Computed values

[PBEsol+U] MgMnSeTe (Pmm2) (remark: not the ground state): bulk modulus = 44 GPa
[PBE+D3(BJ)] ordered AlSe0.5S0.5 (P-3m1, #164): bulk modulus = 33 GPa
[DFT-PBE] InP (P63mc), on the lattice of InAs: bulk modulus = 33 GPa [measured: unstrained InP (F-43m): bulk modulus 71 GPa (from measured elastic constants)]
[MACE-MPA-0 (machine-learned potential)] V5Ta5N12 (P321, #150): bulk modulus = 214 GPa
[PET-OMat-S (machine-learned potential)] epsilon-CoSi: bulk modulus = 218 GPa [measured: bulk modulus 207 GPa]
[CHGNet 0.3.0 (machine-learned potential)] fcc Cu: bulk modulus = 171 GPa [measured: bulk modulus 140 GPa (cold-drawn)]
[DFT-PBEsol] ordered In0.75Al0.25P (P3m1, #156): bulk modulus = 71 GPa
[PET-MAD-S 1.6 (machine-learned potential)] ordered Sc0.5In0.5N (C2/m, #12): bulk modulus = 193 GPa
[MACE-MPA-0 (machine-learned potential)] CoPtFeMn (P4mm, #99): bulk modulus = 183 GPa
[SevenNet-l3i5 (machine-learned potential)] SnSi2Ge3 (I-4m2, #119): bulk modulus = 67 GPa
[PET-OMat-S (machine-learned potential)] GaSb (I-4m2, #119): bulk modulus = 50 GPa [measured: GaSb (F-43m): bulk modulus 55 GPa (crystalline)]
[rev-vdW-DF2] AuBr (P42/ncm): bulk modulus = 18 GPa